Mg3PAs in Pm, Ag substituting for Mg (site 2 of 3), 1 in 18
functional: DFT (PBEsol)
unit-cell edge length a: 4.124 angstrom
cell length b: 4.344 angstrom
cell parameter along the c axis: 6.279 angstrom
⟨d_NN⟩ (dopant site, 4-fold coordination): 2.666 angstrom
relative change in volume per atom: -1.061 %

B20 cobalt monogermanide, neutral Co vacancy defect, 32-atom cell, Ge-rich
functional: PET-OMat-S (machine-learned potential)
formation enthalpy: 0.19 eV

Al₂NP(112̄0) in P3m1, trigonal, 5.2 Å film
functional: DFT (PBEsol)
ionization potential (IP): 5.38 eV

SSeW, Cr-on-W substitution in a sheet, 8.33% Cr
functional: LAK
remark: doubtful
EA: 3.72 eV

ordered TiPtGe₀.₅Si₀.₅ in R3m, rhombohedral, neutral Ti-on-Pt antisite defect (next to 1 Ge, 3 Si and 4 Ti), 24-atom cell
functional: DFT (PBEsol)
total magnetization of the cell: 4 Bohr magnetons
max. atomic spin moment m_s: 1.127 Bohr magnetons

hexagonal indium mononitride(112̄0), 7.1 Å film
functional: r2SCAN+D3(BJ)
ionization potential (IP): 5.46 eV

PtTe in P63/mmc, (10-10) surface, 14.6 Å film
functional: DFT (PBE)
work function Φ: 4.57 eV

ordered SnSe₀.₅Te₀.₅(112̄0) in R3̄m, rhombohedral, 8.6 Å film
functional: PET-OMAD-S (machine-learned potential)
γ_surf: 0.30 J/m2

HfCo4Al8 in C2/m
functional: DFT (PBEsol)
unit-cell edge length a: 9.731 angstrom
cell length b: 8.344 angstrom
cell parameter along the c axis: 5.008 angstrom

ordered Ta₁.₅Nb₀.₅WC₃ in P6̄2m, hexagonal
functional: PET-OMat-S (machine-learned potential)
Hill shear modulus: 168.5 GPa
Young's modulus E in the Hill approximation: 427.0 GPa
highest zone-center phonon frequency of the computed cell: 700.1 cm-1
TaNbC₂–TaWC₂ mixing energy (P6̄m2 endmembers as reference): 4.401 meV per atom
Poisson's ratio (Hill): 0.267
longitudinal sound velocity v_l (polycrystalline): 6.330 km/s

MoNiPt(100) in Imm2, orthorhombic, 5.4 Å film
functional: DFT (PBEsol)
N(E) within ~0.2 eV of E_F: 0.787 states/eV per atom

ordered Hf₀.₅Zr₀.₅SiO₄ in I4̄m2, tetragonal, Ge-on-Si substitution (site 1 of 2), 1 in 6
functional: DFT (PBE)
unit-cell edge length a: 6.666 angstrom
cell parameter along the c axis: 6.067 angstrom
⟨d_NN⟩ (dopant site, 4-fold coordination): 1.745 angstrom
relative change in volume per atom: 1.346 %

ordered GaSe₀.₅S₀.₅ in P6̄m2, hexagonal, neutral S vacancy defect, 32-atom cell
functional: DFT-LDA
calculated largest spacing between adjacent energy levels near the Fermi level: 0.290 eV
calculated highest occupied to lowest unoccupied eigenvalue gap: 0.290 eV

AuBi₂PdSn₆(001) in P2, monoclinic, 11.7 Å film
functional: DFT-LDA
remark: doubtful
N(E) within ~0.2 eV of E_F: 0.490 states/eV per atom

β-NaFeO2-type zinc germanium dinitride(010), 13.0 Å film
functional: HSE06@PBE
calculated VBM–CBM gap: 2.83 eV
expt.: bulk ZnGeN2 (orthorhombic, Pna21): band gap = 3.3 eV (direct)

NaSi2N3 in Cmc21, (110) surface, 14.3 Å film
functional: DFT (PBE)
ionization potential (IP): 4.42 eV

alpha-tellurium(IV) oxide
functional: DFT (PBE)
calculated largest spacing between adjacent energy levels near the Fermi level: 2.990 eV
calculated highest occupied to lowest unoccupied eigenvalue gap: 2.990 eV
expt.: optical gap = 3.69 eV (from a Tauc plot for an indirect gap, at room temperature, by diffuse reflectance, on a powder)

CuTi, (100) film, about 8 Å thick
functional: DFT (PBE)
N(E) within ~0.2 eV of E_F: 1.009 states/eV per atom

Ca₂Cu(010) in Pnma, orthorhombic, 4.1 Å film
functional: DFT (PBEsol)
γ_surf: 0.69 J/m2

ordered InAs₀.₅Sb₀.₅(112̄0) in R3m, rhombohedral, 11.2 Å film
functional: PET-OMat-S (machine-learned potential)
γ_surf: 0.36 J/m2

ordered Ba₀.₅Sr₀.₅F₂(100) in P4/nmm, tetragonal, 4.2 Å film
functional: HSE06@PBE
EA: 0.94 eV

cubic indium monophosphide in F4̄3m, cubic
functional: DFT (PBE)
unit-cell edge length a: 5.958 angstrom
crystal density: 4.579 g/cm^3
average nearest-neighbor distance ⟨d_NN⟩: 2.580 angstrom
average nearest-neighbor distance around P (CN = 4): 2.580 angstrom
expt.: a = 5.869 Å (cubic), density = 4.79 g/cm³ (cubic)

chalcopyrite BeGeP₂, Li-on-Be substitution, 1 in 8
functional: revPBE
remark: doubtful: it includes the strain energy of another functional's geometry
energy of substitution: 1.14 eV

3C-carborundum in F4̄3m, cubic
functional: DFT (r2SCAN)
unit-cell edge length a: 4.355 angstrom
crystal density: 3.224 g/cm^3
average nearest-neighbor distance ⟨d_NN⟩: 1.886 angstrom
average nearest-neighbor distance around C (CN = 4): 1.886 angstrom
expt.: a = 4.36 Å (β, cubic, 300 K), density = 3.2 g/cm³ (3C, 300 K)